First-principles data

Experimentally, VSe (P63/mmc) has a volume of 16.59 Å³/atom (diffraction). VSe (Cmcm) was studied in DFT (r2SCAN), where its average volume per atom equals 18 Å^3/atom.